Simulation summary

[HSE06 hybrid DFT] rhombohedral barium carbodiimide, boron replacing carbon (B_{C}), 1 in 12: theoretical largest E_g near the Fermi energy = 1.742 eV, theoretical gap between the highest occupied and lowest unoccupied levels = 1.483 eV, net spin magnetization integrated over the cell = 1 μ_B, max. atomic spin moment m_s = 0.273 μ_B
[r2SCAN+SOC] Ta₃W₂Mo (Cmmm, #65), silver replacing molybdenum (Ag_{Mo}), 25% Ag: average DOS within approximately ±0.4 eV of the Fermi level = 0.644 states/eV per atom
[MACE-MPA-0 (machine-learned potential)] ordered MgSe₀.₅Te₀.₅ (R3̄m, #166): bulk elastic modulus = 52 GPa
[DFT (PBEsol)] ordered InAs₀.₂₅Sb₀.₇₅(010) surface (C2/m, #12), 4.2 Å film (remark: doubtful): average DOS within approximately ±0.2 eV of the Fermi level = 0.409 states/eV per atom
[PBE0@PBE] hexagonal cadmium(II) telluride(101̄0) surface, 4.0 Å film: theoretical smallest valence-to-conduction band gap at the same k-point = 3.155 eV; vs observed: CdTe (P63mc): band gap = 1.47 eV (film, UV-Vis absorption)
[HSE06 hybrid DFT] ScTiCu4Al2 (I41/amd), (110) surface, 8.6 Å film: theoretical energy band gap = 0.00 eV
[DFT-LDA] Ga₅AlN₅As (P3, #143), indium replacing gallium (In_{Ga}) (site 3 of 3), 6.67% In: photon energy at which the absorption coefficient reaches 10 μm⁻¹ = 3.002 eV, reflectance R at λ = 589 nm = 23.86 %, optical constant n at 589 nm = 2.903, absorption index k at 589 nm = 0.131, optical constant n at 193 nm = 2.371, absorption index k at 193 nm = 1.790
[r2SCAN meta-GGA] Ru₆GeSi₅ (Pmmm, #47), neutral silicon vacancy (V_{Si}) (site 1 of 3), 24-atom cell: average nearest-neighbor outward relaxation at the defect site = 0.035 Å, maximum atomic displacement in the host lattice = 0.088 Å
[DFT (PBEsol)] K2NaMnCl6 (I4/m): theoretical gap between the highest occupied and lowest unoccupied levels = 0.462 eV
[MACE-MPA-0 (machine-learned potential)] Co₃Pt (I4/mmm, #139): volume per atom = 12.3 Å^3/atom
[r2SCAN meta-GGA] Fe₃PtPdNi₁₁ (Pmm2, #25), ruthenium replacing iron (Ru_{Fe}) (site 1 of 3), 1 in 6: average DOS within approximately ±0.4 eV of the Fermi level = 0.820 states/eV per atom, spin polarisation near the Fermi level = -63.06 %, net spin magnetization integrated over the cell = 35.71 μ_B, max. atomic spin moment m_s = 3.293 μ_B
[HSE06 hybrid DFT] cadmium monoxide (CdO) (P6₃/m, #176), (0001) surface, 3.7 Å film: ionization potential (IP) = 6.75 eV
[r2SCAN meta-GGA] Sc₄GeTe₄(110) surface (C2/m, #12), 7.6 Å film: mean nearest-neighbor separation = 2.691 Å, height difference between the highest and lowest nuclei in the film = 7.644 Å, min. internuclear distance = 2.521 Å
[DFT-LDA] In₂GaPSb₂ (P3m1, #156), neutral phosphorus on the indium site (P_{In}) (next to 3 P and 1 Sb), 24-atom cell, from the pure elements (remark: doubtful: it includes the strain energy of another functional's geometry): formation energy E_f = 2.19 eV
[HSE06 hybrid DFT] Ti3Si5C8 (Cm): theoretical largest E_g near the Fermi energy = 2.081 eV, theoretical gap between the highest occupied and lowest unoccupied levels = 2.081 eV
[r2SCAN meta-GGA] Mn₃Si₄ (I4/mmm, #139), indium replacing silicon (In_{Si}) (next to 8 Mn and 6 Si), 1 in 20 (remark: doubtful: the cells may be in different spin or electronic states, so their differences needn't come from the stated change): average DOS within approximately ±0.4 eV of the Fermi level = 0.284 states/eV per atom, spin polarisation near the Fermi level = -32.58 %, net spin magnetization integrated over the cell = 5.153 μ_B, max. atomic spin moment m_s = 1.725 μ_B